Benchmark for Eu4Sb2O (I4/mmm)

Lattice constant a
- calculated, DFT-PBEsol: 4.766 Å
- lab: 4.919 Å

Lattice constant c
- calculated, DFT-PBEsol: 16.49 Å
- lab: 17.124 Å